First-principles data

crystal; symmetry; case; lab value; method; remark; result
Sm3S4; I-43d; on the lattice of La3S4; -; HISS; -; largest spin moment on one atom 5.270 μB
CuC4N6; P4_2/mnm; keeping the MnC4N6 lattice; unstrained CuC4N6 (Pnnm): ordered moment = 1.05 μB (powder, for Cu); PBEsol+SOC; -; "largest spin moment on one atom 0.623 μB; largest orbital moment on one atom, in size 0.034 μB"
MoK2OCl5; I4mm; [100] axis strained uniaxially by -1%; -; revTPSS; -; largest spin moment on one atom 0.844 μB
Mn2Lu2O3Se2; I4/mmm; -; -; HSE06 hybrid DFT; not the ground state; largest spin moment on one atom 4.040 μB
MnN2Se2; C2/m; spins up-up-down; -; HSE12; -; largest spin moment on one atom 3.707 μB
MnMg2Br6; R-3; -; -; HLE17; -; largest spin moment on one atom 4.595 μB
RhCdF6; R-3; -; -; HSE06 hybrid DFT; -; largest spin moment on one atom 0.799 μB
CuP2MoSe6; C2; -; -; PBEsol+SOC; -; "largest spin moment on one atom 2.126 μB; largest orbital moment on one atom, in size 0.017 μB"